Computed values

Q: What does rigid-ion Morse (force field) give for Sr2Ti2SnO8 (space group C2/m)?
A: The highest Γ-point phonon frequency of the simulation cell is 773.4 cm⁻¹.

Measurements on unstrained AlN (P63mc) find a volume of 10.43 Å³/atom (diffraction).
Q: What does WC give for B1 AlN (+1% (001) biaxial strain)?
A: The volume is 8 Å³ per atom.